First-principles data

trigonal Pb₂SnSe₂Te [P3̄m1, trigonal], +3% (101̄0) biaxial strain
functional: SevenNet-0 (machine-learned potential)
remark: without LO-TO splitting
highest phonon wavenumber at q = 0 (without LO–TO splitting): 136 cm^-1

Ti3S2Te4 [P3m1]
functional: r2SCAN+rVV10
remark: without LO-TO splitting
highest phonon wavenumber at q = 0 (without LO–TO splitting): 336 cm^-1

rhombohedral LiAlS₂ [R3̄m, rhombohedral]
functional: PET-MAD-S 1.6 (machine-learned potential)
remark: without LO-TO splitting
highest phonon wavenumber at q = 0 (without LO–TO splitting): 593 cm^-1

tetragonal CaMg₂H₆ [P4/mmm, tetragonal], +1.6% (110) biaxial strain
functional: DFT (PBEsol)
remark: without LO-TO splitting
highest phonon wavenumber at q = 0 (without LO–TO splitting): 1638 cm^-1

tetragonal Ba₂STe [P4/mmm, tetragonal]
functional: DFT (r2SCAN)
remark: without LO-TO splitting
highest phonon wavenumber at q = 0 (without LO–TO splitting): 134 cm^-1

tetragonal YHf₂N₃ [I4/mmm, tetragonal]
functional: DFT (PBEsol)
remark: without LO-TO splitting
highest phonon wavenumber at q = 0 (without LO–TO splitting): 522 cm^-1

tetragonal CdZr₂Al [P4/mmm, tetragonal]
functional: BEEF-vdW
remark: without LO-TO splitting
highest phonon wavenumber at q = 0 (without LO–TO splitting): 312 cm^-1

rhombohedral KNbO₃ [R3m, rhombohedral], +2% equibiaxial strain in (112̄0), other strain components zero
functional: r2SCAN+D3(BJ)
remark: without LO-TO splitting
highest phonon wavenumber at q = 0 (without LO–TO splitting): 609 cm^-1
experiment: unstrained KNbO3 (R3m): highest zone-centre phonon 600 cm⁻¹ (A1(TO) frequency)

tetragonal Ca₂AlN₄ [I4/mmm, tetragonal]
functional: SevenNet-0 (machine-learned potential)
remark: without LO-TO splitting
highest phonon wavenumber at q = 0 (without LO–TO splitting): 633 cm^-1

monoclinic ScNbO₄ [C2/c, monoclinic], same cell size and shape as LuNbO₄
functional: DFT (PBEsol)
remark: without LO-TO splitting
highest phonon wavenumber at q = 0 (without LO–TO splitting): 764 cm^-1

tetragonal Pt₂PdGa [P4/mmm, tetragonal]
functional: hybrid DFT (HSE06)
remark: without LO-TO splitting
highest phonon wavenumber at q = 0 (without LO–TO splitting): 226 cm^-1

tetragonal WGe₂ [I4/mmm, tetragonal]
functional: vdW-DF
remark: without LO-TO splitting
highest phonon wavenumber at q = 0 (without LO–TO splitting): 239 cm^-1

In3Al2P5 [I-4m2]
functional: DFT (PBEsol)
remark: without LO-TO splitting
highest phonon wavenumber at q = 0 (without LO–TO splitting): 422 cm^-1

tetragonal Sc₂MoZn₅ [I4mm, tetragonal]
functional: DFT (PBEsol)
remark: without LO-TO splitting
highest phonon wavenumber at q = 0 (without LO–TO splitting): 282 cm^-1

orthorhombic Pd₂B [Pnnm, orthorhombic], +2% strain along [001], no Poisson relaxation
functional: hybrid DFT (HSE06)
remark: without LO-TO splitting
highest phonon wavenumber at q = 0 (without LO–TO splitting): 557 cm^-1

orthorhombic Nb₅Ga [Cmmm, orthorhombic]
functional: DFT (PBEsol)
remark: without LO-TO splitting
highest phonon wavenumber at q = 0 (without LO–TO splitting): 242 cm^-1